Calculated properties

r²SCAN gives monoclinic Li2WOF5 (Cm, monoclinic) a V/N of 10.5 A^3/atom. GGA-PBEsol predicts that trigonal AlGaN2 (P3m1, trigonal) (1 + 1 superlattice) has a maximum phonon frequency at Γ (simulation cell) of 697.9 cm^-1. r²SCAN predicts that monoclinic Na3GaP2O8 (C2/m, monoclinic) (on the lattice of Na3InP2O8) has a nearest-neighbor distance averaged over all atoms of 1.741 Å and an average of the 6 shortest interatomic distances from the Ga site of 2.026 Å. MACE-MPA-0 (machine-learned potential) predicts that CaCd3O4 (Pmmm) has a min. optical phonon freq. at Γ (imag. as negative) of 87.83 cm^-1. r²SCAN+SOC predicts that Na2HfBrI5 (I4mm) has a direction-averaged hole mass m_h (harmonic mean) of 0.980 m₀. PET-OMAD-S (machine-learned potential) gives cubic TiTaW2 (F-43m, cubic) a polycrystalline longitudinal sound velocity of 4.195 km/s, a polycrystalline shear wave velocity of 1.745 km/s and a θ_D from elastic constants of 232.9 K. r²SCAN gives orthorhombic AgAl3 (Pmmm, orthorhombic) (remark: doubtful: two programs disagree under PBEsol) a c-axis lattice parameter of 5.766 Å. r²SCAN gives monoclinic Na2Hg2TeSe (C2/m, monoclinic) an average high-frequency dielectric constant of 6.420 and a polarization-averaged long-wavelength refractive index of 2.534. GGA-PBEsol gives trigonal NbTi3Sb2P2 (P3m1, trigonal) (-1.5% uniaxial strain along [0001]) a min. optical phonon freq. at Γ (imag. as negative) of 101.9 cm^-1. r²SCAN predicts that YNi3Ag2 (P6/mmm) has a crystal density of 8.412 g/cm^3, a nearest-neighbor distance averaged over all atoms of 2.620 Å, a lattice parameter a of 5.086 Å, a c-axis lattice parameter of 4.237 Å and an average of the 6 shortest interatomic distances from the Ag site of 2.577 Å. PET-OMat-S (machine-learned potential) gives tetragonal Ru2GeGa (P4/mmm, tetragonal) a G_Hill of 64.85 GPa, a Young's modulus (Voigt–Reuss–Hill average) of 175.5 GPa, an elastic stiffness constant C11 of 343.3 GPa, an elastic stiffness constant C12 of 128.4 GPa, an elastic stiffness constant C13 of 128.2 GPa and an elastic stiffness constant C33 of 333.5 GPa. BLYP gives orthorhombic AgTaTe3 (Cmcm, orthorhombic) a DOS within ~0.2 eV of E_F of 0.163 states/eV per atom. GGA-PBEsol gives orthorhombic Ta5Ru (Cmmm, orthorhombic) a polycrystalline longitudinal sound velocity of 4.473 km/s, a polycrystalline shear wave velocity of 2.145 km/s and a θ_D from elastic constants of 280.4 K. RPA@r²SCAN gives tetragonal IrIn2 (P4/mmm, tetragonal) an enthalpy of formation of -0.20 eV per atom. GGA-PBEsol gives monoclinic VNi (P2_1/m, monoclinic) a V/N of 11.5 A^3/atom. HSE06 predicts that monoclinic AlInSe2 (Cm, monoclinic) has an enthalpy of formation of -0.70 eV per atom. optB88-vdW predicts that Mn3Al2Sn (P-3m1) has a DOS within ~0.2 eV of E_F of 1.067 states/eV per atom, a spin polarization near the Fermi level of -43.08 % and a highest spin magnetic moment among all atomic sites of 2.740 μB. GGA-PBEsol gives CsCl-type cobalt aluminide (+4.5% shear strain between [001] and [110]) a DOS within ~0.2 eV of E_F of 0.480 states/eV per atom, a mean magnitude of the group velocity on the Fermi surface of 3.047 10⁵ m/s, a strain energy E_s of 11.01 meV atom⁻¹ and a shear stress of 6.976 GPa. LDA gives trigonal Mg2Zn2S3Te (P3m1, trigonal) (at 2 GPa) a V/N of 21.7 A^3/atom. HSE06 predicts that orthorhombic Sn5PbS2Se2Te2 (Amm2, orthorhombic) has a crystal density of 6.128 g/cm^3, a nearest-neighbor distance averaged over all atoms of 2.831 Å, a lattice parameter a of 6.111 Å, a unit-cell parameter b of 6.111 Å, a c-axis lattice parameter of 18.55 Å and a Pb–neighbour distance averaged over the 6 closest atoms of 3.089 Å. LDA predicts that tetragonal potassium azide (-2% uniaxial strain along [100]) has a V/N of 14.6 A^3/atom. As measured, unstrained KN3 (I4/mcm) has a volume of 16.62 Å³/atom (diffraction). GGA-PBEsol predicts that trigonal Cd5HgTe6 (P31m, trigonal) has an average electron effective mass of 0.04 m₀. r²SCAN predicts that monoclinic RbTaSCl4 (C2, monoclinic) (+2% biaxial strain in the (010) plane) (remark: without LO-TO splitting) has a highest optical phonon frequency at Γ of 497 cm^-1. PET-MAD-S 1.6 (machine-learned potential) gives RbK3Tl2I6 (C2) a G_Hill of 6.14 GPa, a Young's modulus (Voigt–Reuss–Hill average) of 15.80 GPa, a maximum phonon frequency at Γ (simulation cell) of 117.4 cm^-1, a ΔH_mix relative to K2TlI3 (Immm) and Rb2TlI3 (Immm) of 1.293 meV atom⁻¹, a ν_H of 0.288 and a polycrystalline longitudinal sound velocity of 2.214 km/s. GGA-PBEsol predicts that monoclinic LaLu3N2Se2F2 (Cm, monoclinic) (+0.5% biaxial strain in the (010) plane) (remark: without LO-TO splitting) has a highest optical phonon frequency at Γ of 590 cm^-1. DD-PBE0 gives B3 beryllium telluride (+1.5% biaxial strain in the (111) plane) a calculated energy band gap of 2.69 eV. In experiments on unstrained BeTe (zincblende, F-43m), the band gap is 2.7 eV. r²SCAN-L gives Pd4Ni (I4/mmm) (-2% uniaxial strain along [110]) a magnetic moment per atom of 0.42 μB per atom. r²SCAN gives hexagonal La2Pd2GeAs (P-6m2, hexagonal) a ρ_0λ along c of 50.97 10⁻¹⁶ Ω m². GGA-PBEsol predicts that rhombohedral In7NP6 (R3m, rhombohedral) has a G_Hill of 31.02 GPa, a Young's modulus (Voigt–Reuss–Hill average) of 81.13 GPa, an elastic stiffness constant C11 of 115.7 GPa, an elastic stiffness constant C12 of 49.56 GPa, an elastic stiffness constant C13 of 42.41 GPa and an elastic stiffness constant C33 of 133.6 GPa. HISS+SOC predicts that Ge8SSe6Te (Cmmm) has a calculated energy band gap of 0.28 eV. AM05 gives hexagonal dipotassium disulfide (P6_3/mmc, hexagonal) a calculated energy band gap of 1.63 eV. r²SCAN+D3(BJ) predicts that triclinic NbSe2Br2 (P-1, triclinic) has a lattice parameter a of 6.683 Å, a unit-cell parameter b of 6.735 Å, a c-axis lattice parameter of 7.416 Å, a crystal density of 5.229 g/cm^3 and a nearest-neighbor distance averaged over all atoms of 2.540 Å. As measured, it has a = 6.66, b = 6.72 Å (on the paper's own axes).